Calculated properties

1. Co3 Ni1 Si8 (Cmmm), at a pressure of 16 GPa: RPBE density of states within about 0.4 eV of the Fermi level 0.254 states/eV per atom
2. O6 Ru1 Sr2 Ta1 (P4/mmm): DFT-PBE formation energy -2.46 eV per atom
3. Ru4IrCu3Al6 (Amm2), +1.5% shear strain between [001] and [010]: DFT-r2SCAN mean distance to the nearest neighbour 2.523 Å, shortest distance from Al to its first shell of neighbours 2.444 Å, longest distance from Al to its first shell of neighbours 3.237 Å
4. Al1 As4 Li1 Sn2 (I4̄), at a pressure of 3 GPa: DFT-PBE computed smallest direct gap 0.719 eV
5. C (R3̄m), initial symmetry R3̄m, configuration 2: rev-vdW-DF2 computed band gap 0.00 eV; vs measured: C (diamond, Fd-3m): band gap = 5.48 eV (CVD)
6. Mo1 Rh3 (Pm3̄m), keeping the NbRh₃ lattice: DFT-PBEsol bulk modulus 265 GPa
7. Al1 Ga5 N6 (Amm2), at a pressure of 1 GPa: rev-vdW-DF2 computed band gap 1.37 eV
8. β-quartz GeO₂ (P6₂22): DFT-r2SCAN volume 16.3 Å³ per atom; vs measured: GeO2 (P42/mnm): volume = 9.21 Å³/atom (diffraction)
9. Mo1 Te4 W1 (Pm): PBE+D3(BJ) lattice constant a 6.298 Å, lattice constant b 3.482 Å, lattice constant c 13.40 Å, density 8.933 g/cm³, mean distance to the nearest neighbour 2.737 Å, β of the conventional cell 90.34 °
10. Hf1 Nb1 O4 (P4̄m2), [110] axis strained uniaxially by -1.2%: SevenNet-l3i5 (machine-learned potential) volume 11.2 Å³ per atom
11. Cu1 K5 Sb2 (R3̄m), (0001) biaxial strain, ε_∥ = +2.4%, ε_⊥ = 0: DFT-PBEsol energy relative to the unstrained cell 5.392 meV/atom, mean in-plane stress, positive in tension 0.974 GPa
12. rock-salt SrO (Fm-3m), at 5 GPa: GW (G0W0 from LDA) computed smallest direct gap 5.440 eV; vs measured: SrO (NaCl structure, Fm-3m) at ambient pressure: smallest direct gap = 5.79 eV (2 K, at X)
13. V3Mo2N5 (R-3m): PET-OMat-S (machine-learned potential) lowest optical phonon at the zone centre (negative if imaginary) 69.22 cm⁻¹
14. Ga1 In3 Se4 (Pm): HSE06@PBE computed band gap 1.06 eV
15. B1 Nb1 Si1 Zr1 (R3m): PET-OMat-S (machine-learned potential) formation energy -0.50 eV per atom
16. bazirite (BaZrSi₃O₉), (0001) in-plane biaxial strain of -3%: DFT-HSE06 computed smallest direct gap 6.716 eV
17. C7 Ge1 (P6̄m2): GFN1-xTB (tight binding) volume 11.4 Å³ per atom
18. In1 Li1 Se1 Te1 (I2₁2₁2₁), (001) in-plane biaxial strain of +0.75%: DFT-PBE longest distance from Li to its first shell of neighbours 2.782 Å, strain normal to the (001) plane -0.871 %
19. C15 CeMg₂ (Fd3̄m): DFT-PBE (remark: doubtful: it includes the strain energy of another functional's geometry) formation energy 0.02 eV per atom
20. Ga1 N6 Sc5 (P6̄m2): DFT-HSE06 computed smallest direct gap 2.606 eV
21. InGa3SeS3 (P3m1), -2% uniaxial strain along [0001]: PBEsol+D3(BJ) volume 21.7 Å³ per atom
22. Al2TeSe (R3m): DFT (LDA) (remark: doubtful) electron effective mass 0.37 electron masses
23. F6 Na1 Ni2 (P4₂nm): PBE+U largest spin moment on one atom 2.320 μB
24. Ge3 O8 Zr1 (C222), (100) in-plane biaxial strain of -2%: rigid-ion Morse (force field) energy relative to the unstrained cell 9.634 meV/atom, mean in-plane stress, positive in tension -6.990 GPa